{"compound": "Er2Co2Pb", "space_group": "Cmmm, no. 65", "method": "r²SCAN", "formation enthalpy [eV per atom]": -0.38}
{"compound": "K2ZnGeS4", "space_group": "I-4, no. 82", "method": "r2SCAN+rVV10", "formation enthalpy [eV per atom]": -1.05}
{"compound": "Ca2(PF6)2ClF", "space_group": "P-1, no. 2", "method": "HSE06", "formation enthalpy [eV per atom]": -3.07}
{"compound": "xenotime HoPO4", "method": "r²SCAN", "formation enthalpy [eV per atom]": -3.32, "lab value": "formation enthalpy = -1972 kJ/mol, or -3.406 eV/atom (powder, 298.15 K, oxide-melt solution calorimetry)"}
{"compound": "SrO2", "space_group": "I4/mmm, no. 139", "method": "r²SCAN", "formation enthalpy [eV per atom]": -2.09, "lab value": "formation enthalpy = -641.42 kJ/mol (298 K)"}
{"compound": "Y2HgS4", "space_group": "Fd-3m", "method": "r2SCAN+rVV10", "formation enthalpy [eV per atom]": -1.77}
{"compound": "Tl2Cu2GeS4", "space_group": "Pccm, no. 49", "method": "HSE06+D3", "formation enthalpy [eV per atom]": -0.39}
{"compound": "Ni4B3", "space_group": "Pnma, no. 62", "method": "r²SCAN", "formation enthalpy [eV per atom]": -0.28, "lab value": "formation enthalpy = -179.1 kJ/mol (orthorhombic, 298 K)"}
{"compound": "YAg2", "space_group": "I4/mmm, no. 139", "method": "r²SCAN", "formation enthalpy [eV per atom]": -0.32, "lab value": "formation enthalpy = -79.8 kJ/mol, or -0.2757 eV/atom (high-temperature direct synthesis calorimetry)"}
{"compound": "β-LiAlH4", "method": "rev-vdW-DF2", "formation enthalpy [eV per atom]": -0.19, "lab value": "LiAlH4 (P21/c): formation enthalpy = -0.2009 eV/atom (298.15 K)"}
{"compound": "K4FeCrO8", "space_group": "P21/m, no. 11", "method": "r²SCAN", "formation enthalpy [eV per atom]": -1.86}
{"compound": "PtGa4", "space_group": "P4/mmm, no. 123", "method": "r²SCAN", "formation enthalpy [eV per atom]": -0.33}
{"compound": "LaRhP", "space_group": "I41md", "method": "r²SCAN", "formation enthalpy [eV per atom]": -1.40}
{"compound": "Ta7AsSe2", "space_group": "P21/m, no. 11", "method": "r²SCAN", "formation enthalpy [eV per atom]": -0.41}
{"compound": "BaBiO2I", "space_group": "Cmcm, no. 63", "method": "r2SCAN+rVV10", "formation enthalpy [eV per atom]": -2.07}
{"compound": "ThScGe4", "space_group": "Amm2, no. 38", "method": "r²SCAN", "formation enthalpy [eV per atom]": -0.60}
{"compound": "NiPdO4", "space_group": "P2/m", "method": "r2SCAN+rVV10", "formation enthalpy [eV per atom]": -0.67}
{"compound": "MgSb2O6", "space_group": "P42/mnm", "method": "r²SCAN", "formation enthalpy [eV per atom]": -1.95, "lab value": "formation enthalpy = -1743 kJ/mol (bystromite (tetragonal), powder, 298.15 K, high-temperature oxide melt solution calorimetry)"}
{"compound": "Cu2Al", "space_group": "Fddd, no. 70", "method": "r²SCAN", "formation enthalpy [eV per atom]": -0.18, "lab value": "Cu2Al (phase not stated): formation enthalpy = -16.5 kcal/mol (298 K)"}
{"compound": "LiPt2Ga", "space_group": "Fm-3m, no. 225", "method": "PBE", "formation enthalpy [eV per atom]": -0.71}
{"compound": "SrPo(BO3)2", "space_group": "R-3", "method": "r2SCAN+rVV10", "formation enthalpy [eV per atom]": -2.40}
{"compound": "TaVO5", "space_group": "Pnma, no. 62", "method": "r2SCAN+rVV10", "formation enthalpy [eV per atom]": -2.83}
{"compound": "low-temperature monoclinic BiPO4", "method": "r2SCAN+rVV10", "formation enthalpy [eV per atom]": -2.15, "lab value": "formation enthalpy = -1173 kJ/mol (monoclinic)"}
{"compound": "NdScTe3", "space_group": "C2/c", "method": "r²SCAN", "formation enthalpy [eV per atom]": -1.51}
{"compound": "Zr9Pb2C8", "space_group": "R-3m, no. 166", "method": "r2SCAN+rVV10", "formation enthalpy [eV per atom]": -0.91}
{"compound": "Pt2B", "space_group": "P63/mmc, no. 194", "method": "r²SCAN", "formation enthalpy [eV per atom]": -0.19}
{"compound": "KAu3Sn3", "space_group": "Pmmn", "method": "r²SCAN", "formation enthalpy [eV per atom]": -0.27}
{"compound": "CsInO2", "space_group": "I-42d, no. 122", "method": "r²SCAN", "formation enthalpy [eV per atom]": -1.68}
{"compound": "ZrPt6Sn", "space_group": "Fm-3m, no. 225", "method": "r²SCAN", "formation enthalpy [eV per atom]": -0.72}
{"compound": "KLi3O2", "space_group": "C2/m", "method": "r²SCAN", "formation enthalpy [eV per atom]": -1.73}
{"compound": "Cu2ZrTe3", "space_group": "C2/m", "method": "r2SCAN+rVV10", "formation enthalpy [eV per atom]": -0.60}
{"compound": "Ac2ThO5", "space_group": "R-3m", "method": "r²SCAN", "formation enthalpy [eV per atom]": -3.81}